Simulation summary

Formula & Space group & Case & measured & Method & Remark & Result \\
\hline
Mg2SSe & P3m1 & (11-20) surface, 6.2 Å film & - & r²SCAN+D3(BJ) & doubtful: it includes the strain energy of another functional's geometry & surface energy per unit area 0.69 J/m² \\
3C-SiC & F-43m & substitutional In on the Si site (In_Si), 1/27 substitution & - & HSE06 & doubtful & total spin magnetic moment of the cell 1 μB \\
chalcopyrite AgAlTe2 & - & - & a = 6.296, c = 11.83 Å (chalcopyrite) & LDA & - & unit cell dimension a 6.206 Å; unit-cell parameter c 12.03 Å; theoretical density 5.591 g/cm³; average nearest-neighbor distance ⟨d_NN⟩ 2.636 Å; shortest interatomic distance 2.611 Å \\
In5PAs2Sb2 & R3m & - & - & PET-MAD-S 1.6 (machine-learned potential) & - & heat of formation -0.29 eV/atom \\
NiCrO4 & - & 2D slab & - & PBEsol & - & vacuum work function 7.18 eV \\
Bi2Sb2SeTe5 & Cm & neutral Bi-on-Sb antisite defect (Bi_Sb) (next to 6 Te), 30-site supercell, all Δμ = 0 relative to the elemental phases & - & PBE+D3(BJ) & - & energy of formation -0.25 eV \\
PbGe7 & P3m1 & - & - & GFN1-xTB (tight binding) & - & N(E) within ~0.4 eV of E_F 0.137 states/eV per atom \\
IrNiSi2 & Pmc21 & - & - & MACE-MPA-0 (machine-learned potential) & - & polycrystalline shear modulus in the Voigt-Reuss-Hill approximation 75.61 GPa; E_VRH 198.7 GPa; Hill-averaged Poisson ratio 0.314; longitudinal wave speed c_L in a polycrystal 5.395 km s⁻¹; polycrystalline shear wave velocity 2.809 km s⁻¹; Debye characteristic temperature from elastic data 395.0 K \\
MgO & Fm-3m & - & shear modulus = 130.3 GPa (periclase, 298 K, isotropic average), Young's modulus = 310 GPa (ceramic, 298 K), C11 = 297.8 GPa (293 K), C12 = 95.36 GPa (single crystal, 298 K), C44 = 148 GPa (single crystal, 293 K, ultrasonic), Poisson's ratio = 0.18 (295 K, Voigt-Reuss-Hill average of measured elastic constants) & SevenNet-l3i5 (machine-learned potential) & - & polycrystalline shear modulus in the Voigt-Reuss-Hill approximation 99.48 GPa; E_VRH 239.4 GPa; second-order elastic constant C11 240.3 GPa; second-order elastic constant C12 81.47 GPa; second-order elastic constant C44 115.6 GPa; Hill-averaged Poisson ratio 0.203 \\
ordered Sc0.8In0.2N & C2/m & substitutional O on the N site (O_N) (next to 1 In and 5 Sc), 1/15 substitution & - & PBEsol & - & calculated maximum gap around the Fermi energy 0.769 eV; calculated energy gap between occupied and unoccupied states 0.000 eV \\
Au & - & thin film exposing the (111) face, approx. thickness 12 Å, Pt instead of the outermost Au & - & PBEsol & - & vacuum work function 5.85 eV \\
In2CS & P3m1 & (11-20) facet, 5.7 Å thick film & - & PBEsol & - & ionization energy 4.77 eV \\
Si2N2O & Cmc2_1 & (010) facet, 5.5 Å thick film & - & PBEsol+D3 & - & surface energy per unit area 2.49 J/m² \\
alpha-BiB3O6 & - & neutral B vacancy defect (Vac_B) (4-fold site), 30 atoms per supercell & - & mBJ & - & total spin magnetic moment of the cell 3 μB; maximum site-projected spin moment 0.779 μB \\
ζ′-Au5Sn & - & substitutional Cu on the Au site (Cu_Au) (next to 9 Au and 3 Sn), Cu doping level: 5% & - & revTPSS & doubtful & N(E) within ~0.4 eV of E_F 0.255 states/eV per atom \\
GeBi2Se2Te2 & R3m & 2D slab, number of layers: 1 & - & rev-vdW-DF2 & doubtful & EA 4.63 eV \\
Ta2Nb2Se3STe4 & - & sheet & - & PBE & - & heat of formation -0.65 eV/atom \\
MnSO4 & Cmcm & neutral Mn vacancy, 36-atom cell & - & PBE & - & mean radial displacement of the defect's first coordination shell (positive outward) 0.253 Å; maximum host-atom displacement 0.300 Å \\
ZnCd3O4 & P-43m & - & - & PBE & - & heat of formation -1.07 eV/atom \\
2H-ZnSe & - & (10-10) facet, 13.8 Å thick film & ZnSe (F-43m): surface energy = 0.6 J/m² ((110) face, fracture energy, fracture experiments) & SevenNet-0 (machine-learned potential) & - & surface energy per unit area 0.31 J/m² \\
RuCuAl4 & R-3m & neutral Al vacancy (10-fold site), 24-atom cell & - & r2SCAN & - & mean radial displacement of the defect's first coordination shell (positive outward) -0.049 Å; maximum host-atom displacement 0.241 Å \\
Ba2SrSn3O9 & P-3m1 & N substituting for O (4-fold site), 1 in 18 & - & LDA & - & total spin magnetic moment of the cell 1 μB; maximum site-projected spin moment 0.491 μB \\
Pb2TiSnO6 & Amm2 & (010) facet, 12.0 Å thick film & - & PBE & - & ionization energy 5.30 eV \\
CdBiS2Br & C2/m & (110) facet, 7.8 Å thick film & - & revPBE & - & surface energy per unit area 0.20 J/m² \\
Co2Cu3 & Immm & (001) surface, 6.3 Å film & - & PBEsol & - & average nearest-neighbor distance ⟨d_NN⟩ 2.426 Å; vertical distance between the film's topmost and bottommost nuclei 4.917 Å; shortest interatomic distance 2.417 Å \\
MgZn2SeTe2 & Imm2 & - & - & PBE0@PBE & - & calculated electronic band gap 2.78 eV \\
ThCo2As2 & - & thin film exposing the (100) face, approximately 8 Å thick, indexed in the ordered unit cell, with Ni on the outermost Co sites & - & PBEsol & - & vacuum work function 4.15 eV \\
orthorhombic AgAlO2 & - & (010) facet, 10.3 Å thick film & - & r2SCAN & - & EA 4.86 eV \\
Al4GeO8 & C2/m & (001) facet, 15.1 Å thick film & - & PBEsol & - & ionization energy 6.66 eV \\
Mg2ZnO3 & P2_1/m & - & - & PBE+D3(BJ) & - & calculated maximum gap around the Fermi energy 3.097 eV; calculated energy gap between occupied and unoccupied states 3.097 eV \\
AlGaAs2 & P4/mmm & - & - & PBE & - & cell volume per atom 19.2 Å3/atom \\
TiWN & P3m1 & - & - & SevenNet-0 (machine-learned potential) & - & polycrystalline shear modulus in the Voigt-Reuss-Hill approximation 104.6 GPa; E_VRH 279.4 GPa; second-order elastic constant C11 416.9 GPa; second-order elastic constant C12 172.8 GPa; second-order elastic constant C13 217.8 GPa; second-order elastic constant C33 535.7 GPa \\